DFT results

| Crystal | Symmetry | Case | Method | Remark | Result | measured |
|---|---|---|---|---|---|---|
| SrPdAl3 | I4mm | - | AM05 | - | density of states within about 0.2 eV of the Fermi level 0.445 states/eV per atom | - |
| Cu2Ni3Sn2 | C2/m | +0.75% biaxial strain in the (001) plane | DFT (PBEsol) | - | density of states within about 0.2 eV of the Fermi level 0.609 states/eV per atom; energy relative to the unstrained cell 0.774 meV/atom; mean in-plane stress, positive in tension 1.155 GPa | - |
| hexagonal W2N3 | - | pressure: 1.5 GPa | optB88-vdW | - | density of states within about 0.2 eV of the Fermi level 0.396 states/eV per atom | - |
| Fe3Co2Ga3 | R3m | pressure: 3 GPa | DFT (r2SCAN) | - | density of states within about 0.2 eV of the Fermi level 0.761 states/eV per atom; spin polarisation near the Fermi level -53.52 %; largest spin moment on one atom 2.783 μB | - |
| La2Dy2Ge2O | I4/mmm | - | DFT (r2SCAN) | - | density of states within about 0.2 eV of the Fermi level 1.124 states/eV per atom; spin polarisation near the Fermi level -45.98 %; largest spin moment on one atom 4.603 μB | - |
| RuNiCu5Al | Pmm2 | - | DFT (r2SCAN) | - | density of states within about 0.2 eV of the Fermi level 0.726 states/eV per atom | - |
| TiCo2Sn | P4/mmm | -0.5% biaxial strain in the (001) plane | DFT (LDA) | - | density of states within about 0.2 eV of the Fermi level 0.972 states/eV per atom; mean Fermi velocity 1.864 10⁵ m/s; spin polarisation near the Fermi level -22.97 %; largest spin moment on one atom 0.618 μB | unstrained TiCo2Sn (Fm-3m): ordered moment 1.03 μB (for Co, Moment per Co) |
| KCaNb2O6 | Cmmm | - | optB86b-vdW | - | density of states within about 0.2 eV of the Fermi level 0.180 states/eV per atom | - |
| HfFe5 | F-43m | -2% biaxial strain in the (001) plane | LDA+SOC | - | density of states within about 0.2 eV of the Fermi level 1.247 states/eV per atom; largest spin moment on one atom 2.613 μB; largest orbital moment on one atom, in size 0.096 μB | - |
| Cu5Ga | Cmmm | - | optB86b-vdW | - | density of states within about 0.2 eV of the Fermi level 0.313 states/eV per atom | - |
| Ba2AgCd4Al3 | P-4m2 | - | HSEsol | - | density of states within about 0.2 eV of the Fermi level 0.385 states/eV per atom | - |
| Mn2Ir2Co2GaSi | P-4m2 | - | DFT (r2SCAN) | - | density of states within about 0.2 eV of the Fermi level 0.330 states/eV per atom; spin polarisation near the Fermi level 73.15 %; largest spin moment on one atom 3.472 μB | - |
| Zr4N3 | R3m | biaxially strained by -1.6% in the (0001) plane | DFT (r2SCAN) | doubtful: the average over energy may be far from the value at the Fermi level itself, and can even change the other way | density of states within about 0.2 eV of the Fermi level 0.614 states/eV per atom | - |
| FeAlSi2 | Cmcm | [001] axis strained uniaxially by +3% | vdW-DF3-opt2 | - | density of states within about 0.2 eV of the Fermi level 0.370 states/eV per atom | - |
| Y2MnNi4As3 | P-4m2 | - | mBEEF | - | density of states within about 0.2 eV of the Fermi level 0.548 states/eV per atom; spin polarisation near the Fermi level 6.09 %; largest spin moment on one atom 3.752 μB | - |
| VPb2 | P6222 | - | DFT (r2SCAN) | not the ground state | density of states within about 0.2 eV of the Fermi level 1.119 states/eV per atom; spin polarisation near the Fermi level 53.87 %; largest spin moment on one atom 3.175 μB | - |